Computed values

| formula | symmetry | system | functional | remark | result | experiment |
|---|---|---|---|---|---|---|
| Bi2LiNaS4 | P2/m, no. 10 | - | DFT-PBEsol | - | atomic volume 22.2 A^3/atom | - |
| Te2Ti | P63/mmc, no. 194 | - | vdW-DF3-opt1 | - | bulk elastic modulus 36 GPa | Te2Ti (1T, CdI2-type trigonal, P-3m1): bulk modulus 28.6 GPa (powder, high-pressure synchrotron XRD) |
| Cr4HfZn3 | P4/mmm, no. 123 | - | DFT-r2SCAN | not the ground state | lowest zone-center optical phonon frequency (negative if imaginary) 78.56 cm^-1 | - |
| Co2GaPtSc4 | R-3m, no. 166 | - | DFT-PBEsol | - | bulk elastic modulus 119 GPa | - |
| AsCdInS | R3m, no. 160 | - | DFT-HSE06 | - | atomic volume 27.0 A^3/atom | - |
| AsLuSbY | R3m, no. 160 | - | DFT-r2SCAN | - | elastic modulus C33 125.4 GPa; elastic modulus C44 63.53 GPa; Poisson's ratio (Voigt–Reuss–Hill average) 0.226; polycrystalline longitudinal sound velocity 4.374 km/s; speed of sound (shear waves, polycrystal) 2.603 km/s; Debye characteristic temperature from elastic data 288.7 K | - |
| Ga5LuNi | P4/mmm, no. 123 | - | DFT-HSE06 | - | D(E) averaged from about 0.2 eV below to about 0.2 eV above E_F 0.337 states/eV per atom; G_VRH 45.33 GPa; Hill Young's modulus E_H 116.0 GPa; elastic modulus C11 167.9 GPa; elastic modulus C12 37.71 GPa; elastic modulus C13 50.28 GPa | - |
| SrSnOSe2 | P212121 | - | DFT-PBEsol | - | conduction-band effective mass 0.24 mₑ | - |
| O7Sn2Ta2 | C2/m, no. 12 | - | DFT-r2SCAN | - | ⟨d⟩ from the Ta site to its 4 NNs 1.910 Å | - |
| SrPtPb | P63/mmc | - | WC | doubtful: it includes the strain energy of another functional's geometry | enthalpy of formation -0.60 eV/atom | - |
| CIn5N4 | I4/m, no. 87 | +1.5% (110) biaxial strain | DFT-r2SCAN | - | atomic volume 13.1 A^3/atom | - |
| Ca4Ge3Si | Cm, no. 8 | keeping the Sr4SiGe3 lattice | r²SCAN+D3(BJ)+SOC | - | D(E) averaged from about 0.2 eV below to about 0.2 eV above E_F 0.376 states/eV per atom | - |